Simulation summary

Formula; Symmetry; Theory; V/N [Å3/atom]; experimental value
PdBe4Al; F-43m; r2SCAN meta-GGA; 9.9; -
rhombohedral Ga₃Ir₄As₃S₆; R3; r2SCAN meta-GGA; 18.2; -
monoclinic Cr₂AlGe₃; C2; r2SCAN meta-GGA; 14.6; -
orthorhombic Fe₂Co₃Al; Cmmm; r2SCAN meta-GGA; 11.4; -
monoclinic WSb₂O₆; Pc; HSE06 hybrid DFT; 14.5; WSb2O6 (P-1): volume 14.04 Å³/atom (295 K, diffraction)
rhombohedral NaGaSnP₂; R3m; HSE06 hybrid DFT; 23.1; -
YAg2Zn2V3O12; I41/acd; r2SCAN meta-GGA; 12.0; -
trigonal KBaSnNb₃O₉; P3m1; r2SCAN meta-GGA; 13.4; -